AgTa<sub>2</sub>S<sub>4</sub> (P6<sub>3</sub>/mmc, #194) by r2SCAN+rVV10 -> formation energy -1.04 eV/atom
NbMnSi (P-62m, #189) by HSE06 -> formation energy -0.51 eV/atom
BaTi<sub>15</sub>C<sub>12</sub>S<sub>6</sub> (P-31m, #162) by r2SCAN -> formation energy -1.20 eV/atom
Y<sub>2</sub>Mo<sub>3</sub>N<sub>6</sub> (P6<sub>3</sub>/mcm, #193) by r2SCAN -> formation energy -1.16 eV/atom
Cu<sub>6</sub>Ge<sub>5</sub>O<sub>14</sub>(CO<sub>4</sub>) (P1, #1) by r2SCAN+U -> formation energy -1.34 eV/atom
V2O5 (Pnma) by r2SCAN -> formation energy -2.44 eV/atom; vs experimental value: V2O5 (Pmmn): formation enthalpy -1551 kJ/mol (powder, 298 K, standard enthalpy quoted from the CRC Handbook)
Ta49As6Se17 (Pmm2) by r2SCAN+rVV10 -> formation energy -0.47 eV/atom
CuVO<sub>3</sub> (C2/c, #15) by r2SCAN+U -> formation energy -1.76 eV/atom
ThScCu<sub>4</sub> (F-43m, #216) by r2SCAN -> formation energy -0.12 eV/atom
Ni2AlSe4 (P-3m1) by r2SCAN+rVV10 -> formation energy -0.54 eV/atom
2H-MoTe<sub>2</sub> by r2SCANh -> formation energy -0.32 eV/atom; vs experimental value: MoTe2 (P21/m): formation enthalpy -84 kJ/mol, or -0.2902 eV/atom (powder, 298.15 K, quoted from O'Hare and Hope)
CsNb<sub>13</sub>Bi<sub>2</sub> (P4/nmm, #129), spin-restricted by r2SCAN+rVV10 -> formation energy -0.04 eV/atom
ordered Mg<sub>0.5</sub>Cd<sub>0.5</sub>S (P-4m2, #115) by HSEsol -> formation energy -1.16 eV/atom
K<sub>2</sub>TlSc<sub>3</sub>O<sub>6</sub> (C2/m, #12) by HSEsol -> formation energy -2.78 eV/atom
Re<sub>6</sub>RuCN<sub>2</sub> (P-6m2, #187) by r2SCAN -> formation energy -0.05 eV/atom
AlTaO<sub>4</sub> (P3<sub>1</sub>21, #152) by r2SCAN -> formation energy -3.06 eV/atom
Ni<sub>3</sub>Pt<sub>11</sub> (P2/m, #10) by r2SCAN -> formation energy -0.07 eV/atom
ErHfN<sub>2</sub> (I4<sub>1</sub>/amd, #141) by r2SCAN -> formation energy -2.00 eV/atom
potassium titanium molybdenum sulfide KTi₂Mo₇S₁₈ (P6̄m2, #187) by r2SCAN -> formation energy -1.07 eV/atom
La3InO6 (R-3) by r2SCAN -> formation energy -3.21 eV/atom
Mn<sub>3</sub>FeCo<sub>4</sub>Sb<sub>2</sub> (R-3m, #166) by r2SCAN -> formation energy -0.09 eV/atom
In2WO4 (C2) by r2SCAN+rVV10 -> formation energy -1.68 eV/atom
pyrite-type FeSe<sub>2</sub> by r2SCAN+rVV10 -> formation energy -0.32 eV/atom; vs experimental value: FeSe2 (Pnnm): formation enthalpy -108.7 kJ/mol (powder, 298.15 K, assessed thermochemical data)
TiW<sub>2</sub>B<sub>4</sub> (P4<sub>2</sub>/mmc, #131) by r2SCAN -> formation energy -0.68 eV/atom